According to rVV10, Al5BN6 (P-62m) has a V/N of 12.6 Å3/atom.
According to PET-OMat-S (machine-learned potential), CaMgWMoO8 (I-4) has a V/N of 12.4 Å3/atom.
At the r²SCAN level, monoclinic NaOH (P21/m) shows a V/N of 10.5 Å3/atom. As measured, it has a volume of 10.98 Å³/atom (diffraction).
According to PBE+D3(BJ), 1T-TaSe2 has a V/N of 21.0 Å3/atom. When TaSe2 (P63/mmc) is measured, the volume is 21.75 Å³/atom (diffraction).
At the PBE level, the potassium lanthanum titanium oxide KLaTi2O6 (I-42m) shows a V/N of 12.2 Å3/atom.
According to PET-OMat-S (machine-learned potential), intermetallic Pt2Co2Ga3Al3 (Pm) has a V/N of 15.2 Å3/atom.
At the r²SCAN level, beta-Mn2V2O7 (remark: not the ground state) shows a V/N of 12.4 Å3/atom. In experiments on it, the volume is 12.85 Å³/atom (diffraction).
According to MACE-MPA-0+D3(BJ) (machine-learned potential), the indium gallium aluminum phosphide In2GaAl2P5 (Cm) has a V/N of 22.4 Å3/atom.
At the MACE-MPA-0 (machine-learned potential) level, CuAl2-type Ta2Ni shows a V/N of 15.7 Å3/atom. As measured, it has a volume of 15.55 Å³/atom (diffraction).
According to PBEsol, Hg4Te3Se (P-43m) has a V/N of 33.1 Å3/atom.
At the PBEsol level, TiMoN2 (P-6m2) shows a V/N of 9.6 Å3/atom.
At the PET-OMAD-S (machine-learned potential) level, the hafnium zirconium nitride HfZrN2 (P4/mmm) shows a V/N of 11.6 Å3/atom.
At the MACE-MPA-0 (machine-learned potential) level, the cadmium cobalt oxide CdCoO2 (R-3m) shows a V/N of 11.8 Å3/atom.
According to WC, L12 Ag3Au (Pm-3m) has a V/N of 16.8 Å3/atom.
At the PBEsol level, chalcopyrite ZnSiAs2 (I-42d) shows a V/N of 21.4 Å3/atom.
At the PBE level, Si2ZrTiO8 (Pmm2) shows a V/N of 15.9 Å3/atom.
According to vdW-DF-cx, C (R-3m) has a V/N of 8.8 Å3/atom. When C (Fd-3m) is measured, the volume is 5.67 Å³/atom (283 K, diffraction).
At the PBE+D3(BJ) level, BiSbSe3 (R3m) shows a V/N of 27.2 Å3/atom.
According to MACE-MPA-0 (machine-learned potential), delta-WN (P-6m2) has a V/N of 9.8 Å3/atom. When WN (P-6m2) is measured, the volume is 10.23 Å³/atom (diffraction).
According to PBE+D4+SOC, the indium gallium aluminum selenide In2GaAlSe6 (R3) has a V/N of 23.2 Å3/atom.
According to PBEsol, the indium gallium aluminum nitride InGaAlN3 (P21) has a V/N of 12.2 Å3/atom.
According to LDA, Cs2NO8I (I-4m2) has a V/N of 18.0 Å3/atom.
According to PBEsol, Ge2SnSiO8 (P1) has a V/N of 17.1 Å3/atom.
At the MACE-MPA-0 (machine-learned potential) level, the aluminum oxide Al2O3 (R3m) shows a V/N of 9.3 Å3/atom. When Al2O3 (R-3c) is measured, the volume is 8.50 Å³/atom (diffraction).